Computed values

Y<sub>2</sub>HfN<sub>3</sub> [P-3m1] by r2SCAN+SOC => volume per atom 13.4 A^3/atom
vacancy-ordered double perovskite Cs2SnCl6 [Fm-3m] by r2SCAN meta-GGA => volume per atom 31.8 A^3/atom [experiment: volume = 30.78 Å³/atom (diffraction)]